First-principles data

Calculations on a Pt2Mo-type VNi₂(100) slab in No. 71 (3.7 Å thick) with rev-vdW-DF2 yield an electronic density of states near the Fermi level (within about 0.2 eV) of 1.542 states/eV per atom.
Calculations on a (001) slab of TiMo intermetallic in No. 11 (5.1 Å thick) with GGA-PBE yield a surface energy of 2.3 J m⁻².
With GGA-PBEsol, we obtain for S at the Br position in a sheet of InBiPBr (+2% in-plane biaxial strain, 11.1% S doping) a z_max − z_min of the atomic positions of 4.880 Å, an average bond length at the dopant site (3 nearest neighbors) of 2.575 Å and a relative change in area per atom of 0.000 %.
Calculations on the (0001) surface of SiSn in R-3m (6.9 Å film, hydrogen-capped) with GGA-PBEsol yield an ionization energy of 4.7 eV.
Calculations on a Ca₂NCl(112̄0) slab in No. 164 (3.6 Å thick) with GGA-PBE yield an ionization energy of 2.7 eV.
Calculations on HfTiS4 in P2/m with GGA-PBEsol (remark: doubtful: the gap is so narrow that the bands may be inverted) yield a mh* (harmonic average over directions) of 0.618 m0.
Calculations on a rhombohedral Sb(0001) slab (18.4 Å thick) with GGA-PBE yield an electronic density of states near the Fermi level (within about 0.2 eV) of 0.099 states/eV per atom.
Calculations on a (0001) slab of MnZn₃ intermetallic in No. 194 (6.5 Å thick) with vdW-DF (remark: doubtful) yield an electronic density of states near the Fermi level (within about 0.2 eV) of 0.446 states/eV per atom and a degree of spin polarisation around EF of -17.17 %.
Calculations on CdSnI₂Br₂ in No. 12 with rev-vdW-DF2 yield a cell volume per atom of 35 Å^3/atom.
With GGA-PBE, we obtain for a (110) slab of TiNbRu₂ intermetallic in No. 123 (4.4 Å thick) a surface energy of 2.1 J m⁻².
With r2SCAN meta-GGA, we obtain for a (001) slab of titanium niobium nitride (Ti₂NbN₃) in No. 139 (12.8 Å thick) a mean nearest-neighbour distance of 2.087 Å, an extent of the slab's atomic coordinates along the surface normal of 10.89 Å and a shortest interatomic distance of 2.007 Å.
With GGA-PBEsol, we obtain for strontium hafnium niobium oxide (Sr₄Hf₃NbO₁₂) in No. 2 a mean interatomic distance between niobium and its 6 nearest neighbouring atoms of 2.027 Å.
With PBE+D3(BJ), we obtain for TlGaSeTe in No. 160 a cell volume per atom of 30 Å^3/atom.
Calculations on Ga at the Zn position in ordered Cd₀.₅Zn₀.₅O in No. 156 (substitution level 1/9) with GGA-PBEsol yield a cell length a of 3.364 Å, a lattice constant c of 5.646 Å, an average bond length at the dopant site (4 nearest neighbors) of 1.897 Å and a ΔV_atom/V_atom of 0.212 %.
Calculations on zinc platinum arsenide (ZnPtAs₂) in No. 160 with SevenNet-l3i5 (machine-learned potential) (remark: doubtful: it relaxed to a cell whose proportions differ from the given one's by over 8%) yield a cell volume per atom of 23 Å^3/atom.
Experimentally, YAlO3 (P63/mmc) has a volume of 12.34 Å³/atom (diffraction). With MS2, we obtain for YAlO3 in R-3c a cell volume per atom of 10 Å^3/atom.
Calculations on a neutral Mg antisite on the Ti site in a sheet of magnesium titanium oxide (MgTiO₃) (30-atom supercell) with GGA-PBEsol (remark: doubtful) yield an electron affinity (EA) of 4.9 eV.
With GGA-PBEsol, we obtain for a (100) slab of indium copper oxide (InCu₃O₂) in No. 3 (4.5 Å thick) an electron affinity (EA) of 4.8 eV.
Calculations on a (0001) slab of Au₂Cu intermetallic in No. 164 (6.6 Å thick) with PW91 yield a calculated band-gap energy of 0.0 eV.
Calculations on a neutral Li antisite on the Na site in NaLiTaNbO₆ in No. 146 (40-atom supercell) with GGA-PBEsol yield an average outward movement of the atoms coordinating the defect site of -0.079 Å and a displacement d_max of the most displaced host atom of 0.134 Å.
Calculations on ZrSn₂GeSi₂N₈ in No. 6 with MACE-MPA-0+D3(BJ) (machine-learned potential) yield a highest zone-center phonon frequency of the computed cell of 834.2 1/cm.
Calculations on RhCu2 in I4/mmm with GGA-PBEsol yield a formation energy per atom of 0.1 eV per atom.
Calculations on a neutral Hf vacancy (site 2 of 2) in Hf3ZrS8 in C2/m (24-atom cell) with r2SCAN meta-GGA (remark: doubtful: the moment doesn't fit the electron count, so bands are partly filled on this k-mesh) yield a net spin magnetisation per cell of 3.439 Bohr magnetons and a largest local magnetic moment (spin contribution) of 0.379 Bohr magnetons.
With GGA-PBE, we obtain for an ordered PbS₀.₈Te₀.₂(010) slab in No. 12 (6.5 Å thick) a mean nearest-neighbour distance of 2.765 Å, an extent of the slab's atomic coordinates along the surface normal of 4.898 Å and a shortest interatomic distance of 2.541 Å.
Calculations on Pb₂SnSiO₆ in No. 148 with SevenNet-0 (machine-learned potential) yield a G_VRH of 57.29 GPa, a Young's modulus (Voigt–Reuss–Hill average) of 155.1 GPa, a highest zone-center phonon frequency of the computed cell of 818.5 1/cm, a formation energy referenced to the R3c phases of PbSnO₃ and PbSiO₃ of -26.01 meV atom⁻¹, a Hill-averaged Poisson ratio of 0.354 and a polycrystalline longitudinal sound velocity of 5.284 km s⁻¹.
Calculations on scandium gallium oxide (ScGaO₃) in No. 161 with MACE-MPA-0 (machine-learned potential) yield a cell volume per atom of 11 Å^3/atom.
With SevenNet-l3i5 (machine-learned potential), we obtain for titanium iridium oxide (TiIrO₄) in No. 65 (remark: without LO-TO splitting) a highest-frequency Γ mode without LO–TO splitting of 730 1/cm.
Calculations on Ti₂TaWCo₈ intermetallic in No. 156 with MACE-MPA-0 (machine-learned potential) yield a formation energy per atom of -0.2 eV per atom.
With GGA-PBEsol, we obtain for an ordered InP₀.₂As₀.₈(112̄0) slab in No. 160 (4.3 Å thick) an ionization energy of 5.2 eV.
Calculations on an alpha-YbH₂(110) slab (8.9 Å thick) with r2SCAN meta-GGA (remark: 4f levels left out) yield an electron affinity (EA) of 1.6 eV.
With PET-OMat-S (machine-learned potential), we obtain for Cs₂Sn₄Cl₅Br₅ in No. 8 a formation energy per atom of -1.3 eV per atom.
Calculations on a neutral Al antisite on the Cu site in 2H-CuAlO₂ in No. 194 (32-atom host supercell, chemical potentials taken from the elemental phases) with MACE-MPA-0 (machine-learned potential) yield a defect formation enthalpy ΔHf of -0.8 eV.